Bi2Ge3Te6 (R3m, no. 160) by optB86b-vdW → volume 31 Å³/atom [experimental value: volume 28.37 Å³/atom (diffraction)]
příbramite (CuSbSe2) (Pnma, no. 62) by r²SCAN → volume 24 Å³/atom
AgAs2Si3Y4 (R-3m, no. 166) by r²SCAN → volume 22 Å³/atom
AlIn11MnSb24Sn6Zn5 (P1, no. 1) by r²SCAN → volume 33 Å³/atom
Sr5O(PO4)3 (P63/m) by r²SCAN → volume 14 Å³/atom
ordered MgTe0.75S0.25 (Pmm2, no. 25) by r2SCAN+rVV10 → volume 30 Å³/atom
K5Mo2O8(OH)·H2O (P2_1/m, no. 11) by r²SCAN → volume 17 Å³/atom
LaNi4Ir (Cmmm) by r²SCAN → volume 15 Å³/atom
Ag2HgSe2SiTe2 (C2, no. 5) by r2SCAN+rVV10 → volume 28 Å³/atom
O12Si5Zn2 (P1, no. 1) by r²SCAN → volume 13 Å³/atom
SbB3O6 (R3) by r²SCAN → volume 12 Å³/atom
Al2CS (P-3m1, no. 164) by r²SCAN → volume 16 Å³/atom
Ge5N12Ti16 (R3m, no. 160) by r²SCAN → volume 11 Å³/atom
CoFeP2 (P2_1/m, no. 11) by r²SCAN → volume 11 Å³/atom
Ag2F5H4I4Rb3 (P-42m, no. 111) by r²SCAN → volume 25 Å³/atom
Co4AgSb12 (Im-3) by DFT-LDA → volume 21 Å³/atom
BaBiO3 (P-1, no. 2) by r²SCAN → volume 17 Å³/atom [experimental value: BaBiO3 (C2/m): volume 16.51 Å³/atom (diffraction)]
AgAlMgTe4Zn (Pc, no. 7) by r2SCAN+rVV10 → volume 30 Å³/atom
dehydroxylated pyrophyllite (Al2O11Si4) by r2SCAN+U+rVV10 → volume 13 Å³/atom [experimental value: volume 13.06 Å³/atom (diffraction)]
AsAu3S3 (R3c, no. 161) by r²SCAN → volume 22 Å³/atom
AsBiO5Si (Cc, no. 9) by r²SCAN → volume 14 Å³/atom
CsNbO6Te (P4_122, no. 91) by HSE → volume 15 Å³/atom
Ti4TaC5 (I4/m) by r²SCAN → volume 10 Å³/atom
TiV2N3 (Immm) by r²SCAN → volume 9 Å³/atom